Calculated properties

## SrCaAuSb (F-43m)
DFT (LDA) results
bulk modulus: 52 GPa

## marcasite-type iron diselenide (Pnnm), +1% biaxial strain parallel to (010)
DFT-PBEsol results
energy relative to the unstrained cell: 3.136 meV/atom
mean in-plane stress, positive in tension: 3.206 GPa

## C40 VSi2 (P6222)
DFT (LDA) results
volume: 12.3 Å³/atom
lab value: volume = 12.82 Å³/atom (diffraction)

## FeRh2In (P4/mmm), under 9 GPa
DFT (LDA) results
net moment: 1.02 μB/atom

## CoRuPd4Al6 (I4/mmm)
HISS results
bulk modulus: 181 GPa

## SnZn4Se5 (I-4)
DFT-PBEsol results
remark: without LO-TO splitting
top optical phonon: 214 cm-1

## ScGaCu2O4 (P-6m2), 2 + 2 superlattice
DFT-r2SCAN results
computed band gap: 1.26 eV

## CaMgZn2Cd (I-4m2)
DFT-HSE06 results
energy of formation: -0.19 eV/atom

## H2Pb2SOI2 (Cm)
DFT-r2SCAN results
remark: doubtful: it includes the strain energy of another functional's geometry
energy of mixing from HPbOI and HPbSI in the C2/m structure: 46.44 meV/atom

## Nb4VMo (P-3m1)
MACE-MPA-0 (machine-learned potential) results
shear modulus (Hill average): 33.67 GPa
Young's modulus (Hill average): 95.23 GPa
elastic constant C11: 227.0 GPa
elastic constant C12: 160.0 GPa
elastic constant C13: 171.1 GPa
elastic constant C33: 206.5 GPa

## LaCu2BiO2Se2 (P4mm)
DFT-HSE06 results
lattice constant a: 3.994 Å
lattice constant c: 8.916 Å
density: 7.764 g/cm³
mean distance to the nearest neighbour: 2.414 Å
shortest distance from O to its first shell of neighbours: 2.303 Å
longest distance from O to its first shell of neighbours: 2.391 Å

## MgSnO3 (magnesium metastannate) (P21/m), -3% biaxial strain parallel to (001)
HSE06+D3(BJ) results
remark: without LO-TO splitting
top optical phonon: 818 cm-1

## In3Al2P2Sb3 (R3m), +1.5% biaxial strain parallel to (0001)
DFT-HSE06 results
computed smallest direct gap: 0.318 eV

## Li2RaSiS4 (I-42m)
DFT-r2SCAN results
lowest optical phonon at the zone centre (negative if imaginary): 81.74 cm⁻¹
mean electronic relative permittivity: 4.185
long-wavelength refractive index (mean over directions): 2.046
birefringence (extraordinary less ordinary index): 0.018

## SrPtGa2 (R-3m)
r2SCAN+SOC results
remark: doubtful: it includes the strain energy of another functional's geometry
energy of formation: -0.74 eV/atom

## SnO2 (tin dioxide) (P3221)
DFT-PBEsol results
lowest optical phonon at the zone centre (negative if imaginary): 96.15 cm⁻¹

## alpha-tin monosulfide (Pnma), (001) in-plane biaxial strain of +3%, no out-of-plane cell relaxation
DFT (LDA) results
lowest optical phonon at the zone centre (negative if imaginary): 37.68 cm⁻¹

## MgIr2ZnGa2 (P-3m1)
DFT-r2SCAN results
resistivity from phonons at 300 K (in the basal plane): 15.99 μΩ cm
resistivity from phonons at 300 K (along c): 34.81 μΩ cm
electron-phonon coupling constant λ: 0.563
electrons' mean free path at 300 K: 6.241 nm

## LaNi3Si (P4mm)
DFT-PBEsol results
elastic constant C33: 195.6 GPa
elastic constant C44: 63.84 GPa
Drude plasma energy (mean over directions): 3.615 eV
Drude plasma energy (in the basal plane): 3.475 eV
Drude plasma energy (along c): 3.879 eV
resistivity times mean free path, ρλ (mean over directions): 12.62 10⁻¹⁶ Ω m²

## Sc6AlSn (P4/mmm)
DFT-PBEsol results
elastic constant C33: 103.7 GPa
elastic constant C44: 50.27 GPa
Poisson's ratio (Hill average): 0.259
longitudinal speed of sound in a polycrystal: 5.487 km/s
transverse speed of sound in a polycrystal: 3.128 km/s
elastic Debye temperature: 372.7 K

## Hf2TiS2Se4 (P3m1), -3% biaxial strain parallel to (0001)
r2SCAN+D3(BJ) results
strain normal to the (0001) plane: 1.341 %

## Ta2ZnAl (Amm2)
HISS results
density of states within about 0.4 eV of the Fermi level: 0.317 states/eV per atom

## TaNbCo3Cu (R3m)
DFT-r2SCAN results
remark: without LO-TO splitting
top optical phonon: 388 cm-1

## Al2HF5 (C2)
DFT-r2SCAN results
volume: 10.4 Å³/atom

## ordered Mg0.25Cd0.75O (P-43m), under uniaxial strain of +1.5% in the [110] direction
DFT-HSE06 results
lowest optical phonon at the zone centre (negative if imaginary): 85.45 cm⁻¹

## LaPt3B (P4mm)
DFT-HSE06 results
volume: 16.6 Å³/atom

## WCo (Pmma)
DFT-HSE06 results
density of states within about 0.2 eV of the Fermi level: 0.627 states/eV per atom
mean Fermi velocity: 5.095 10⁵ m/s

## NaHf2N3 (P-3m1), (0001) in-plane biaxial strain of +1%, no out-of-plane cell relaxation
DFT-PBEsol results
lowest optical phonon at the zone centre (negative if imaginary): 69.26 cm⁻¹

## Ti2N (dititanium nitride) (R-3m)
HISS results
lowest optical phonon at the zone centre (negative if imaginary): 232.2 cm⁻¹

## Ca6HfS8 (Fm-3m)
r2SCAN+D3(BJ) results
static permittivity: 10.9

## Li6YLuAs4 (C2/m), +1% biaxial strain parallel to (100)
DFT-HSE06 results
lowest optical phonon at the zone centre (negative if imaginary): 83.72 cm⁻¹

## Ca2N2S (C2/c), under uniaxial strain of +0.8% in the [010] direction
DFT-HSE06 results
energy relative to the unstrained cell: 0.139 meV/atom
uniaxial stress, positive in tension: 0.305 GPa